Simulation summary

SnGeSi5C5 (Cm, monoclinic), +2% biaxial strain in the (001) plane; DFT (r2SCAN); longest distance from Si to its first shell of neighbours: 1.946 Å; strain normal to the (001) plane: -0.938 %
ordered Sn0.25Si0.75O2 (C2, monoclinic), +2% biaxial strain in the (001) plane; PET-OMat-S (machine-learned potential); volume: 17 Å³ per atom
ordered Ga0.5Al0.5As (P3m1, trigonal); DFT-PBEsol; volume: 23 Å³ per atom
ordered NiSi0.25Ge0.75 (Pm, monoclinic), +1% biaxial strain in the (001) plane; DFT (r2SCAN); lattice constant a: 5.336 Å; lattice constant b: 3.434 Å; lattice constant c: 5.704 Å; density: 7.638 g/cm³; mean distance to the nearest neighbour: 2.315 Å; shortest distance from Ni to its first shell of neighbours: 2.263 Å
rhombohedral perovskite CsGeBr3; DFT-PBE; lattice constant a: 8.045 Å; lattice constant c: 10.39 Å; density: 3.810 g/cm³; mean distance to the nearest neighbour: 2.858 Å; shortest distance from Ge to its first shell of neighbours: 2.565 Å; longest distance from Ge to its first shell of neighbours: 2.565 Å; vs expt.: a = 7.899, c = 9.998 Å (powder X-ray diffraction)
PbSiCSn (P3m1, trigonal); DFT (LDA) (remark: doubtful: it includes the strain energy of another functional's geometry); formation energy: 0.5 eV per atom
ordered W0.5Mo0.5N (Pmm2, orthorhombic); DFT-PBEsol; volume: 10 Å³ per atom
scandium selenide Sc2Se3 (Pnma, orthorhombic); DFT (r2SCAN); longest distance from Sc to its first shell of neighbours: 2.856 Å
AlB5N6 (Cm, monoclinic), at 8 GPa; DFT (LDA); longest distance from N to its first shell of neighbours: 1.804 Å; change in volume: -2.170 %
lead cadmium selenide PbCdSe2 (P3m1, trigonal); PET-MAD-S 1.6 (machine-learned potential) (remark: without LO-TO splitting); highest zone-center phonon: 173 cm⁻¹
HfSiC2 (P3m1), +3% biaxial strain in the (0001) plane; DFT-PBE; strain normal to the (0001) plane: -1.575 %
ordered AuGa1.75Al0.25 (Amm2, orthorhombic); PET-OMat-S (machine-learned potential); bulk modulus: 74 GPa